Simulation summary

SiO2 (Pna21), (100) surface, 5.1 Å film by PBE => mean distance to the nearest neighbour 1.638 Å, shortest distance between two atoms 1.619 Å
ordered ZnS0.8Se0.2 (I-4, #82), neutral Zn monovacancy (next to 3 S and 1 Se), 30-atom host supercell by PBE (remark: doubtful: the moment doesn't fit the electron count, so bands are partly filled on this k-mesh) => net spin moment of the cell 1.175 μB, largest spin moment on one atom 0.203 μB
Ga2Al2AsP3 (Fmm2) by PET-MAD-S 1.6 (machine-learned potential) => energy of mixing from GaAlP2 and GaAlAs2 in the P-4m2 structure 4.429 meV/atom
rock-salt TlBr (Fm-3m), (110) surface, 18.6 Å film by PBEsol => theoretical band gap 2.15 eV [experimental value: bulk TlBr (Pm-3m): band gap = 2.68 eV]
MgSe3Zn2 (P3m1, #156), (11-20) face, 8.1 Å slab by r2SCAN => theoretical smallest direct gap 2.700 eV
SnSiO4 (Pmn21), (100) surface, 8.9 Å film by PBE => ionization potential 6.39 eV
NbRu2Ti (Fm-3m, #225), (1 1 0) face, 6.6 Å slab by r2SCAN => work function 4.59 eV
CoFe3Ni2 (Pmmm, #47), (1 1 0) face, 4.1 Å slab by PBE => surface energy 2.07 J/m²